First-principles data

pyrite-type RuS2 (No. 205); DFT (PBEsol); E_form -0.7 eV/atom; vs experimental value: formation enthalpy -201 kJ/mol
Ti2Mg (P63/mmc), on the lattice of Ti2Ga; DFT (PBEsol); density of states within about 0.2 eV of the Fermi energy 1.679 states/eV per atom; spin polarization near the Fermi level -3.12 %
zinc-blende AlP (F-43m); DFT (PBEsol); unit cell dimension a 5.471 Å; D_calc 2.351 g/cc; mean NN distance 2.369 Å; shortest P–neighbor distance in the first coordination shell 2.369 Å; first-shell P bond distance (max.) 2.369 Å; vs experimental value: a = 5.451 Å (cubic), density 2.401 g/cm³ (zincblende)
ordered Hg0.5Zn0.5Te (No. 156); DFT (PBEsol); C44 14.73 GPa; isotropic Poisson ratio (VRH) 0.329; vL (polycrystal) 3.115 km/s; transverse wave speed cT in a polycrystalline solid 1.571 km/s; θD from elastic constants 166.6 K
PtS (No. 131), -1% (001) biaxial strain; DFT (PBEsol); VRH shear modulus G 33.53 GPa; polycrystalline Young's modulus (Hill) 93.84 GPa; C11 214.3 GPa; C12 71.70 GPa; C13 147.9 GPa
MgZn3O4 (P-43m); HSE06@PBE; computed Eg^dir 3.099 eV; vs experimental value: MgZn3O4 (alloy, P63mc): band gap 3.83 eV (film, optical absorption)
rutile SnO2 (P42/mnm); DFT (PBEsol); average volume per atom 12 Å³/atom; vs experimental value: volume 11.92 Å³/atom (diffraction)
2H-SiC (P63mc), +0.5% biaxial strain in the (10-10) plane; DFT (PBE); computed Eg^dir 3.908 eV; vs experimental value: unstrained SiC (3C, F-43m): smallest direct gap 6.0 eV (298 K)